Calculated properties

At the hybrid DFT (HSE06) level, rhombohedral As4 In5 Sb1 (R3m) (external pressure of 1 GPa) shows a mean atomic volume of 29.3 Å^3/atom.

According to MS2, trigonal As1 Ga3 P2 (P3m1) (-1.5% equibiaxial strain in (0001)) has a mean atomic volume of 21.0 Å^3/atom.

According to hybrid DFT (HSE06), MgMoO4 (C2/c) has a mean atomic volume of 11.5 Å^3/atom. In experiments on MgMoO4 (C2/m), the volume is 13.23 Å³/atom (293 K, diffraction).

At the rVV10 level, Pd2Sn2Se5S (Cm) shows a mean atomic volume of 26.8 Å^3/atom.

According to EAM (force field), cubic Al1 Cu2 Ti1 (Fm-3m) (-1% equibiaxial strain in (110)) has a mean atomic volume of 14.3 Å^3/atom. Experiment gives unstrained Al1 Cu2 Ti1 (Fm-3m) a volume of 13.66 Å³/atom (diffraction).

According to DFT (PBEsol), B2 ScRu has a mean atomic volume of 15.9 Å^3/atom. When it is measured, the volume is 16.43 Å³/atom (diffraction).

At the DFT (r2SCAN) level, PdCoIn2 (Fm-3m) shows a mean atomic volume of 16.7 Å^3/atom.

At the DFT (LDA) level, orthorhombic Cd4 Mg1 Se1 Te4 (Imm2) shows a mean atomic volume of 31.9 Å^3/atom.

At the PET-OMat-S (machine-learned potential) level, monoclinic Ge1 Si2 (C2/m) shows a mean atomic volume of 21.4 Å^3/atom.

According to mBEEF, monoclinic Ca1 O6 Sr5 (C2/m) has a mean atomic volume of 17.0 Å^3/atom.

At the hybrid DFT (HSE06) level, CdHg4Se4Te (Imm2) shows a mean atomic volume of 30.6 Å^3/atom.

According to DFT (LDA), monoclinic As1 I1 Te1 (P21/m) has a mean atomic volume of 31.2 Å^3/atom.

At the HSE12s level, rhombohedral Ta1 W6 (R-3m) shows a mean atomic volume of 16.0 Å^3/atom.

At the PET-OMAD-S (machine-learned potential) level, monoclinic In1 Lu1 O7 Si2 (C2) shows a mean atomic volume of 12.4 Å^3/atom.

According to optB88-vdW, trigonal Ge1 Sn1 (P-3m1) (external pressure of 4 GPa) has a mean atomic volume of 28.4 Å^3/atom.

According to DFT (PBEsol), magnesium metasilicate post-perovskite (uniaxially strained by -1% along [010]) has a mean atomic volume of 8.1 Å^3/atom. Experiment gives unstrained MgSiO3 (Pbca) a volume of 10.39 Å³/atom (diffraction).

At the MS2 level, cubic F6 In1 Mg1 Tl1 Zn1 (F-43m) shows a mean atomic volume of 13.7 Å^3/atom.

According to MS2, hexagonal Ir1 Li1 Nb1 (P-62m) has a mean atomic volume of 14.5 Å^3/atom.

According to HSEsol, orthorhombic Co3 Hf1 In3 Zn3 Zr2 (Imm2) (+1.5% equibiaxial strain in (001)) has a mean atomic volume of 15.7 Å^3/atom.

At the MACE-MPA-0 (machine-learned potential) level, tetragonal Hf3 In8 Ta1 (I4/mmm) shows a mean atomic volume of 23.0 Å^3/atom.

According to DFT (r2SCAN), GaSb (P42/mnm) has a mean atomic volume of 30.5 Å^3/atom.

At the MS-B86bl level, orthorhombic Mg3 O4 Zn1 (Cmmm) (external pressure of 2 GPa) shows a mean atomic volume of 9.6 Å^3/atom.

According to DFT (r2SCAN), monoclinic S2 Sn1 Zn1 (C2/m) has a mean atomic volume of 20.7 Å^3/atom.

At the hybrid DFT (HSE06) level, tetragonal Al1 Ga1 Y2 (P4/mmm) shows a mean atomic volume of 23.1 Å^3/atom.

According to MS-PBEl, MoRh2 (Immm) has a mean atomic volume of 14.2 Å^3/atom.

According to PET-OMat-S (machine-learned potential), rock-salt scandium nitride (Fm-3m) has a mean atomic volume of 11.5 Å^3/atom. Experimentally, it has a volume of 10.94 Å³/atom (diffraction).

According to HSE03, monoclinic Ge2 Hf1 O8 Sn1 (Cm) has a mean atomic volume of 12.0 Å^3/atom.

According to hybrid DFT (HSE06), cubic Ba3 Y1 (Fm-3m) has a mean atomic volume of 53.8 Å^3/atom.

At the MACE-MPA-0 (machine-learned potential) level, tetragonal VIr (+0.5% equibiaxial strain in (100)) shows a mean atomic volume of 13.9 Å^3/atom. As measured, unstrained VIr (P4/mmm) has a volume of 13.79 Å³/atom (diffraction).

According to DFT (r2SCAN), trigonal Li1 Te2 Y1 (P3m1) has a mean atomic volume of 31.5 Å^3/atom.

At the GFN1-xTB (tight binding) level, tetragonal C2 N2 Ti3 V1 (P4/mmm) shows a mean atomic volume of 8.9 Å^3/atom.

At the r2SCAN+D3(BJ)-ATM level, KF2 (R-3m) shows a mean atomic volume of 20.7 Å^3/atom.